r2SCAN+rVV10 predicts that YZn3GaBi4 (#14) has a volume of 26 Å³ per atom.
DFT-r2SCAN predicts that Sn5Ge4 (#12) has a formation energy of 0.0 eV per atom.
DFT-r2SCAN gives MnCrTa2N2 (P4mm) a calculated band gap of 0.0 eV.
DFT-r2SCAN predicts that Ag2MgGeS4 (#31) has a shear modulus of 16 GPa and a Young's modulus of 45 GPa.
DFT-r2SCAN predicts that FeIr2B (#187) has a calculated band gap of 0.0 eV.
r2SCAN+rVV10 predicts that Bi2TeSe6 (#166) has a net magnetic moment of 0.0 μB per atom.
DFT-r2SCAN predicts that InF (#129) has a formation energy of -1.9 eV per atom.
a learned potential, harmonic, on a structure that the potential relaxed and DFT didn't predicts that CsNa3TiS4 (P-43m) has a lowest optical phonon at Γ (negative if imaginary) by a learned potential of 55 cm⁻¹, a highest phonon at Γ without the LO shift by a learned potential of 431 cm⁻¹, a lowest phonon among the waves that double the cell (negative if imaginary) by a learned potential of 14 cm⁻¹, a most imaginary phonon (negative, or 0 if there is none) by a learned potential of 0 cm⁻¹, a top of the phonon spectrum by a learned potential of 461 cm⁻¹ and a mean phonon frequency by a learned potential of 185 cm⁻¹.
DFT-r2SCAN gives BaMn2P2 (#139) a volume of 21 Å³ per atom. Experimentally, BaMn2P2 (I4/mmm) has a volume of 21.29 Å³/atom (diffraction).
r2SCAN+rVV10 predicts that Bi2S5 (P1) has a volume of 27 Å³ per atom.
r2SCAN+rVV10 gives IrV2O7 (#11) (remark: the magnetic order is undecided) a net magnetic moment of 0.0 μB per atom.
r2SCAN+U+rVV10 predicts that MnWO4(SeO3) (#14) (remark: the magnetic order is undecided) has a largest atomic moment of 2.55 μB, a magnetisation of 0.29 T and a lead of parallel spins over the best other order of 0.0 meV per magnetic atom.
r2SCAN+rVV10 predicts that Cu2ReCl6 (P-31c) has a formation energy of -0.8 eV per atom.
r2SCAN+rVV10 gives Ag4P3 (#1) a formation energy of 0.0 eV per atom.
DFT-r2SCAN predicts that ZrMnGe (Pnma) has a formation energy of -0.7 eV per atom.
DFT-HSE06 gives Zn3WO6 (#148) a calculated least direct gap of 4.06 eV and a calculated band gap with spin-orbit coupling of 3.85 eV.